Simulation summary

Task: estimate the DFT (PBEsol) result for tetragonal lithium indate.
Answer: atomic volume 10.9 A^3/atom

Q: What does rSCAN give for tetragonal KMgSb [P4/nmm, #129] ((001)-plane biaxial strain: -1.5%) (remark: doubtful)?
A: The directionally averaged hole effective mass (harmonic mean) is 0.538 m_e.

Q: What does DFT (PBE) give for ScGeSbTe4 [Cmme] (+1.6% biaxial strain in the (001) plane, other dimensions held)?
A: The average nearest-neighbor distance ⟨d_NN⟩ is 3.003 Å, the shortest Sc–X distance (X in the first shell) is 2.997 Å and the distance from scandium to the furthest atom in its first coordination sphere is 3.005 Å.

Q: What does CHGNet 0.3.0 (machine-learned potential) give for monoclinic ordered NiGe0.25Si0.75 [P21, #4] ((001)-plane biaxial strain: -3%)?
A: The atomic volume is 12.3 A^3/atom.

Task: estimate the DFT (r2SCAN) result for tetragonal In2GaAlSb4 [P-4m2, #115].
Answer: Θ_D (elastic) 237.8 K

Task: estimate the SevenNet-0 (machine-learned potential) result for rhombohedral Y2NiAlO6 [R-3, #148] ((0001)-plane biaxial strain: +2%).
Answer: strain energy per atom 7.669 meV per atom and direction-averaged in-plane stress σ_ip (positive for tension) 5.727 GPa

Task: estimate the DFT (PBE) result for monoclinic TiSe2O6 [P21/c, #14] ((100) in-plane biaxial strain of +3%, no out-of-plane cell relaxation) (remark: without LO-TO splitting).
Answer: top zone-centre optical mode 849 cm⁻¹

Q: What does DFT (PBEsol) give for monoclinic Ag2In2SeTe3 [Pm, #6] (ordered Pm structure with 50% unlike-atom pairs)?
A: The density of states within about 0.4 eV of the Fermi energy is 0.199 states/eV per atom and the E − E(C2 ordering) is 52.17 meV per atom.

Q: What does DFT-LDA give for orthorhombic CsScI4 [Cmmm, #65]?
A: The theoretical minimum direct band gap is 1.537 eV.

Task: estimate the DFT (PBE) result for tetragonal Ga4PAs2Sb [I-42m, #121].
Answer: Θ_D (elastic) 319.2 K

Q: What does DFT (PBE) give for trigonal Cd5HgS3Te3 [P3m1, #156]?
A: The atomic volume is 31.2 A^3/atom.

Task: estimate the DFT-LDA result for tetragonal Hg2HfSe4 [I-4, #82] (remark: without LO-TO splitting).
Answer: top zone-centre optical mode 236 cm⁻¹

Q: What does PET-OMat-S (machine-learned potential) give for elpasolite Rb2KGaF6 [Fm-3m, #225]?
A: The atomic volume is 18.1 A^3/atom.

Q: What does DFT (PBEsol) give for tetragonal BaMnSb2 [I4/mmm, #139] (at a pressure of 4 GPa)?
A: The atomic volume is 26.7 A^3/atom.
In the lab, BaMnSb2 (I4/mmm) at ambient pressure shows a volume of 31.22 Å³/atom (diffraction).

Task: estimate the DFT (PBEsol) result for monoclinic CoNiO2 [P2/m, #10].
Answer: maximum site-projected spin moment 2.294 μB

Task: estimate the MACE-MPA-0 (machine-learned potential) result for rock-salt LaAs [Fm-3m] (+1.5% uniaxial strain along [110]).
Answer: strain energy per atom 1.942 meV per atom and σ_uniaxial (tensile > 0) 1.397 GPa